At the r²SCAN level, Ir2PdNiSi2Ge2 (space group Pm) (remark: doubtful: it includes the strain energy of another functional's geometry) shows an energy of mixing ΔE_mix (reference states: Ir2PdNiSi4 and Ir2PdNiGe4, both in space group Pm) of 40.49 meV atom⁻¹. According to r2SCAN+rVV10, MgGeO3 (magnesium metagermanate) (space group C2/m) has a calculated Eg of 3.33 eV. Measurements on MgGeO3 (Pbca) find an optical gap of 5.68 eV (polycrystal, 295 K, diffuse reflectance).